Calculated properties

Formula & Symmetry & System & Theory & Remark & Result & measured \\
\hline
SbGaF$_6$ & R-3, no. 148 & - & PBEsol & without LO-TO splitting & highest zone-center phonon 564 cm-1 & - \\
MgCN$_2$ & R-3m, no. 166 & - & LDA & - & calculated band gap 3.56 eV & - \\
Be4Se3S & Amm2 & - & MACE-MPA-0 (machine-learned potential) & - & formation energy -0.81 eV/atom & - \\
PNO & I212121 & -1% biaxial strain in the (010) plane & PBEsol & - & volume 12.4 Å³/atom & - \\
CaAuLiGe$_2$ & I-4m2, no. 119 & - & r2SCAN & - & density of states within about 0.2 eV of the Fermi level 0.297 states/eV per atom & - \\
BaAg2PtSi & I4mm & - & PET-OMAD-S (machine-learned potential) & - & lowest optical phonon at the zone centre (negative if imaginary) 73.05 cm⁻¹ & - \\
Mg2PbGeN4 & No. 31 & on the lattice of Mg2SnGeN4 & r2SCAN & - & lowest optical phonon at the zone centre (negative if imaginary) 74.40 cm⁻¹ & - \\
YSeI & Pmmn, no. 59 & -3% biaxial strain in the (001) plane, other dimensions held & HLE16 & - & calculated smallest direct gap 2.716 eV & - \\
B2 RuGa & Pm-3m & - & PBEsol & - & volume 13.4 Å³/atom & volume = 13.64 Å³/atom (diffraction) \\
V$_3$S$_5$Se & P3m1, no. 156 & - & r²SCAN+D3(BJ) & - & volume 17.8 Å³/atom & - \\
CsCl-type RuSi & Pm-3m & -2.4% uniaxial strain along [111] & PET-OMAD-S (machine-learned potential) & - & energy relative to the unstrained cell 6.158 meV/atom; uniaxial stress, positive in tension -7.021 GPa & - \\
In3Al2P2As3 & R3m & - & PBEsol & - & lowest optical phonon at the zone centre (negative if imaginary) 34.47 cm⁻¹ & - \\
ZrFeRhGa & F-43m, no. 216 & +1.5% biaxial strain in the (001) plane & PBEsol & - & lowest optical phonon at the zone centre (negative if imaginary) 180.9 cm⁻¹ & - \\
BaCd$_5$ & P6/mmm, no. 191 & - & HSE06 & without LO-TO splitting & highest zone-center phonon 146 cm-1 & - \\
CdZnSSe & Cm, no. 8 & - & PBEsol & - & formation energy -0.64 eV/atom & - \\
LaLuScAg$_3$ & I4/mmm, no. 139 & - & LDA & doubtful: it includes the strain energy of another functional's geometry & formation energy -0.26 eV/atom & - \\
GaSeBr & P21/m & on the lattice of GaSeCl & DD-RSH-CAM & - & calculated smallest direct gap 3.917 eV & - \\
GeGa$_2$O$_4$ & Ama2, no. 40 & -1% biaxial strain in the (010) plane & r2SCAN & - & static dielectric constant 9.3 & - \\
spinel Zn$_2$SiO$_4$ & - & - & MACE-MPA-0 (machine-learned potential) & without LO-TO splitting & highest zone-center phonon 778 cm-1 & - \\
CdPtAgAu$_5$ & Immm, no. 71 & - & PBEsol+SOC & doubtful: it includes the strain energy of another functional's geometry & formation energy -0.04 eV/atom & - \\
C11b Cr$_2$Al & I4/mmm, no. 139 & +2% uniaxial strain along [100], other dimensions held & HSE12 & - & calculated band gap 0.00 eV & - \\
ordered SnS$_{0.25}$Se$_{1.75}$ & P3m1, no. 156 & on the lattice of Pt4SSe7 & r²SCAN+D3(BJ) & - & lowest optical phonon at the zone centre (negative if imaginary) 35.61 cm⁻¹ & - \\
ScCuSnS$_3$ & Cmc2$_1$, no. 36 & - & HSE06 & - & formation energy -1.12 eV/atom & - \\
Rb$_2$OsO$_2$F$_4$ & C2/m, no. 12 & +1.5% shear strain between [010] and [100] & r²SCAN+D3(BJ)-ATM & - & energy relative to the unstrained cell 0.201 meV/atom; shear stress 0.266 GPa & - \\